trigonal BaSi2 (P-3m1) by PBEsol -> bulk modulus 58 GPa [lab value: BaSi2 (Pnma): bulk modulus 27.9 GPa]
RbCdYF6 (P312) by r2SCAN+D3(BJ)-ATM -> electron effective mass m* 0.65 m₀
ZrNb2CN2 (Imm2) by PBEsol -> volume per atom 11.2 Å3/atom
In3GaS2Te4 (P1) by r2SCAN (remark: doubtful: two programs disagree under PBEsol) -> mean nearest-neighbour distance of Ga 2.222 Å
Ag2AuZn3 (R-3m) by r2SCAN-L -> density of states within about 0.2 eV of the Fermi energy 0.292 states/eV per atom
CsCl-type PdAl, +1.2% biaxial strain in the (001) plane by PBEsol -> density of states within about 0.2 eV of the Fermi energy 0.318 states/eV per atom, mean Fermi velocity ⟨vF⟩ 10.38 10⁵ m/s
NaCaLuH6 (P-6) by PBEsol -> electron effective mass m* 1.04 m₀
InYAuAg (F-43m) by PET-OMAD-S (machine-learned potential) -> volume per atom 20.3 Å3/atom
SnSTe (F-43m) by PBEsol -> volume per atom 27.9 Å3/atom
CoCuGa2 (I-4m2) by HSE12s -> calculated bandgap 0.00 eV
NbW2Pd3 (P4/mmm) by PET-OMat-S (machine-learned potential) -> polycrystalline shear modulus in the Voigt-Reuss-Hill approximation 103.0 GPa, Hill Young's modulus EH 266.1 GPa, single-crystal elastic constant C11 443.0 GPa, single-crystal elastic constant C12 76.64 GPa, single-crystal elastic constant C13 130.0 GPa, single-crystal elastic constant C33 361.1 GPa
CaFe2SiP (I4mm) by MACE-MPA-0 (machine-learned potential) -> single-crystal elastic constant C44 89.55 GPa, Poisson's ratio (Voigt–Reuss–Hill average) 0.217, longitudinal sound speed in the polycrystalline material 6.787 km s⁻¹, polycrystalline shear wave velocity 4.082 km s⁻¹, elastic Debye temperature θD 546.8 K